Computed values

SnF4 [I4/mmm], at 2 GPa
functional: r²SCAN+D3(BJ)
calculated Eg: 4.13 eV

NaLiNb2O6 [R3, rhombohedral]
functional: DFT (PBE)
calculated Eg: 3.24 eV

Ga6N5P [P-6m2]
functional: HSE06@PBE
calculated Eg: 0.98 eV

KAsF6 [R-3, rhombohedral]
functional: HSE06@PBE
calculated Eg: 7.65 eV

cubic AlP
functional: GW (G0W0 from PBE)
calculated Eg: 2.36 eV
experimental value: band gap = 2.45 eV (300 K, indirect absorption edge)

BaSnZr2O6 [Pmm2, orthorhombic]
functional: DFT (PBEsol)
calculated Eg: 2.81 eV

Ti3PtSi4 [Pm, monoclinic], -1% biaxial strain in the (001) plane
functional: revTPSS
calculated Eg: 0.00 eV

CoSbS [P213, cubic], -0.5% uniaxial strain along [001]
functional: DFT (PBE)
calculated Eg: 0.52 eV
experimental value: CoSbS (Pbca): optical gap = 0.62 eV (roughly, below 200 K, by extrapolating the optical absorption edge, on a single crystal)